First-principles data

1. Z-phase CrNTa: r²SCAN+SOC calculated E_g 0.00 eV
2. Hf5Zr3S4 [Cm]: r²SCAN+SOC calculated E_g 0.00 eV
3. Hf₂PdW [Cmmm]: GGA-PBEsol (remark: doubtful: it relaxed to a cell whose proportions differ from the given one's by over 8%) calculated E_g 0.00 eV
4. CoGeNiSi [Pmc2₁], on the lattice of PdNiGeSi: r²SCAN+rVV10 calculated E_g 0.00 eV
5. cinnabar-type HgO: HSE06+D3(BJ) calculated E_g 2.23 eV [lab value: HgO (Pnma): band gap 1.9 eV (powder)]
6. Br₄CdCs₂I₂Mg [I4/mmm]: GGA-PBEsol calculated E_g 1.12 eV
7. hexagonal Sb₂Te, -0.8% uniaxial strain along [1-100]: DFT-LDA calculated E_g 0.00 eV
8. orthorhombic KNbO₃, +2.25% shear strain between [001] and [100]: evGW0@r²SCAN calculated E_g 3.82 eV
9. F₆LiRbZr [P312]: HSE calculated E_g 9.46 eV
10. RhRu₇ [P-6m2]: HSE calculated E_g 0.00 eV
11. H₄In₃O₄Tl [P1]: HISS calculated E_g 1.30 eV
12. HgK₂Se₄Si [I-42m], +2.4% uniaxial strain along [001]: M11 calculated E_g 6.79 eV